formula	space group	system	functional	cell volume per atom [A^3/atom]	lab value
InAlP2	P-4m2	at 1 GPa	DFT (r2SCAN)	23	-
MgSc2SnO6	R3	-	SCAN+rVV10	11	-
LaAuGa₃ intermetallic	I4mm	-	DFT (r2SCAN)	21	-
zircon-type lanthanum vanadate	-	-	DFT (LDA)	15	LaVO4 (P21/c): volume 13.90 Å³/atom (293 K, diffraction)
boron monosulfide	P3̄m1	-	rev-vdW-DF2	14	-
Cs₂F₄O₂Os	C2/m	+2.4% uniaxial strain along [001]	OFR2	18	-
Mg2CdHgSe4	I-4	-	DFT (PBEsol)	27	-
MnFe2Al3	P4/mmm	at 8 GPa	PET-OMat-S (machine-learned potential)	12	-
LaIrZn	P-6m2	-	LAK	23	-
Br₂HK	R3̄m	-3.6% uniaxial strain along [1-100]	DFT (r2SCAN)	36	-
TiNbZn₆ intermetallic	P4/mmm	-	GAM	16	-
Cd₄PbSeTe₄	Imm2	-	DFT (r2SCAN)	36	-
Al₂PSb	R3m	at 1 GPa	DFT (LDA)	24	-
BiGe₂SbSe₅	R3m	-	r²SCAN+rVV10	26	-
Ag₂Ga₂S₃Te	C2	+1.5% biaxial strain in the (001) plane	hybrid DFT (HSE06)	24	-
Mg₂Y₃In intermetallic	P3̄m1	-	r²SCAN+SOC	27	-
Mg₄SSe₃	Pm3̄m	-1% uniaxial strain along [001]	vdW-DF2	21	-
ScZnAlO₄ (scandium zinc aluminum oxide)	R3m	-3.6% uniaxial strain along [0001]	DFT (PBEsol)	11	-
SrYAgTe₃ (strontium yttrium silver telluride)	Cmcm	-	DFT (PBEsol)	30	-
Ag₂BiBr₃Cl₃Na	P1	-	DFT (r2SCAN)	28	-
NiSn2	Fm-3m	-	DFT (PBEsol)	20	-
Al₂NP	Pmn2₁	-	PBEsol+D3	15	-
BCuHg₂S₄	I4̄	+0.75% uniaxial strain along [100]	hybrid DFT (HSE06)	19	-
2H-cuprous aluminate	P6₃/mmc	-	r²SCAN+D3(BJ)-ATM	10	volume 9.99 Å³/atom (diffraction)
HfTiMnAu intermetallic	P4mm	-	DFT (PBEsol)	16	-
zinc blende manganese telluride	-	-	DFT (r2SCAN)	32	MnTe (P63/mmc): volume 25.08 Å³/atom (diffraction)
Ta₄AlW₅ intermetallic	P4/mmm	-	HISS+SOC	16	-
Mg3ZnGa2Al3	P-62m	-	hybrid DFT (HSE06)	18	-
AlAs₂Ga₃Sb₂	Pmm2	-0.8% biaxial strain in the (100) plane	TM	25	-
In₃Al₂P₅ (indium aluminum phosphide)	I4̄m2	-	r²SCAN+D3(BJ)-ATM	23	-
Ta₆C₅ (tantalum carbide)	C2/m	+1% biaxial strain in the (001) plane	hybrid DFT (HSE06)	12	-
ScInN₂ (scandium indium nitride)	P3m1	-	LAK	15	-